NaAuS4O14 (P21/c): calculated and measured properties

Volume: calculated: r²SCAN 14.75 Å³/atom | experiment: 14.28 Å³/atom (153 K, diffraction)